Computed values

When the (001) surface of diamond cubic Si in Fd-3m (8.2 Å film, hydrogen-capped) is calculated with PBEsol, the VBM depth below vacuum is 5.13 eV.
When AuC2CoSe2 in Pc, monoclinic is calculated with HSE06, the calculated Eg is 0.00 eV.
We ran rev-vdW-DF2 on a sheet of TiSnSe4 in Pmn21 (1 layer) and found that its workfunction is 5.96 eV.
When a 2D form of AlSe (aluminum monoselenide) in C2/m, monoclinic (3 layers) is calculated with r2SCAN+D3(BJ), the VBM depth below vacuum is 5.13 eV.
We ran LDA on the (11-20) surface of ScYAlN3 in P3m1 (7.9 Å film) and found that its VBM depth below vacuum is 3.43 eV.
When N4NbTi2Zr (11-20) in R3m, rhombohedral (6.1 Å film) is calculated with PBE, the workfunction is 3.12 eV.
We ran PBEsol on F at the N position (site 4 of 4) in N6Nb5Ta in Pmm2, orthorhombic (1 in 12) and found that its a-axis length is 2.932 angstrom, its b is 8.653 angstrom, its length of lattice vector c is 5.078 angstrom, its average distance from the impurity site to the 6 nearest atoms is 2.288 angstrom and its change in cell volume per atom is 1.233 %.
When CuScSi (10-10) in P-62m, hexagonal (21.9 Å film) is calculated with PW91 (remark: doubtful: it includes the strain energy of another functional's geometry), the surface energy per unit area is 1.91 J/m^2.
When Te at the I position in AgIO4 in I-42m, tetragonal (under -1% of biaxial strain in the (001) plane (on the ordered crystal's own axes), 25% Te) is calculated with PBE, the calculated width of the largest electronic gap close to EF is 0.314 eV and the calculated energy separation between the highest filled and lowest empty states is 0.000 eV. In the lab, undoped AgIO4 (I41/a) shows a band gap of 1.69 eV (direct).
When a neutral missing Ge atom (site 2 of 3) in a sheet of GeP (germanium phosphide) (36-atom cell) is calculated with PBEsol (remark: doubtful), the workfunction is 5.32 eV.
We ran r²SCAN on MoNW (110) in P2/m, monoclinic (9.9 Å film) and found that its surface energy per unit area is 2.47 J/m^2.
When NiSi2Ti (100) in Pmn2_1, orthorhombic (7.6 Å film) is calculated with PET-MAD-S 1.6 (machine-learned potential), the surface energy per unit area is 1.62 J/m^2.
When CrW4 (0001) in R-3m, rhombohedral (4.5 Å film) is calculated with PBE, the average DOS within approximately ±0.2 eV of the Fermi level is 1.308 states/eV per atom.
When HgK2O2 (100) in I4/mmm, tetragonal (3.9 Å film) is calculated with PET-OMat-S (machine-learned potential), the surface energy per unit area is 0.24 J/m^2.
We ran PBEsol on a film with its surfaces parallel to the (010) planes of NiZr (about 15 Å thick) and found that its workfunction is 3.65 eV.
When Ga2NAs in P3m1 is calculated with r²SCAN, the volume per atom is 16.7 Å3/atom.
We ran PBE on a film with its surfaces parallel to the (110) planes of Mg2Pb (magnesium plumbide) (about 10 Å thick, with Cd for the outermost Pb) and found that its mean NN distance is 2.940 angstrom, its vertical distance between the top and bottom atoms is 7.476 angstrom and its substituent–host nearest-neighbor distance in the film is 2.913 angstrom.
When CaCo2P2 in I4/mmm, tetragonal is calculated with PBE, the a-axis length is 3.862 angstrom, the length of lattice vector c is 9.594 angstrom, the calculated density is 5.103 g/cm3, the mean NN distance is 2.395 angstrom and the shortest interatomic contact is 2.241 angstrom. When CaCo2P2 (I4/mmm) is measured, a = 3.858, c = 9.593 Å.
When neutral interstitial P in NaPSn in P6_3mc, hexagonal (24-atom cell) is calculated with r²SCAN, the maximum host-atom displacement is 0.396 angstrom.
We ran PBEsol on neutral Mg on the Zn site in MgO4Zn3 in Pm-3m, cubic (32-atom cell) and found that its calculated width of the largest electronic gap close to EF is 1.248 eV and its calculated energy separation between the highest filled and lowest empty states is 1.248 eV. Experimentally, Mg0.25Zn0.75O (alloy, wurtzite, P63mc) has a band gap of 3.8 eV (film, 300 K, optical absorption).
We ran PBE on B2 ScRu in Pm-3m and found that its volume per atom is 16.6 Å3/atom. Experimentally, it has a volume of 16.43 Å³/atom (diffraction).
We ran r²SCAN on GeMn2Si (001) in P2_1, monoclinic (4.6 Å film) and found that its average DOS within approximately ±0.2 eV of the Fermi level is 0.524 states/eV per atom, its spin polarization near EF is -12.96 % and its highest spin moment of any atom is 3.216 μ_B.
When AlLi2Pd (110) in F-43m, cubic (8.6 Å film) is calculated with r²SCAN, the workfunction is 3.95 eV.
When Zn at the In position in CuAu-ordered copper indium diselenide (1 in 8) is calculated with r2SCAN+rVV10 (remark: doubtful: it includes the strain energy of another functional's geometry), the substitution energy is 0.03 eV.